Calculated properties

Crystal & Space group & Theory & Remark & Volume [Å³ per atom] & observed \\
\hline
delta3-molybdenum mononitride & - & PBE & - & 10.1 & volume = 10.01 Å³/atom (diffraction) \\
chalcopyrite-type zinc tin antimonide & - & r²SCAN+D3 & - & 31.0 & - \\
rock-salt LaP & Fm-3m & r2SCAN & - & 28.0 & volume = 27.34 Å³/atom (diffraction) \\
Ag8SnSe6 & Pmn21 & HSE06 & it relaxed far from the starting structure & 23.7 & volume = 22.80 Å³/atom (diffraction) \\
alpha-sodium tetraborate & - & PBEsol & - & 11.5 & volume = 10.13 Å³/atom (diffraction) \\
NiSO4 (nickel sulfate) & Cmcm, No. 63 & LAK & - & 10.9 & volume = 10.68 Å³/atom (diffraction) \\
Y2Fe14B & P42/mnm, No. 136 & MS2 & - & 13.0 & volume = 13.54 Å³/atom (diffraction) \\
Pb4(BO3)2(SO4) & P21/c, No. 14 & rVV10 & - & 15.0 & volume = 14.55 Å³/atom (294 K, diffraction) \\
eta-TiNi3 & P63/mmc & PBE+D3 & - & 11.3 & volume = 11.67 Å³/atom (diffraction) \\
L21 Ru2MnGa & - & MACE-MPA-0 (a learned potential that was trained on PBE), at its own relaxed structure and not DFT's & - & 13.7 & - \\
Th2S3 (thorium sesquisulfide) & Pnma, No. 62 & HSEsol & - & 22.6 & volume = 23.61 Å³/atom (diffraction) \\
C14 Laves phase NbFe2 & P63/mmc & rVV10 & - & 13.1 & - \\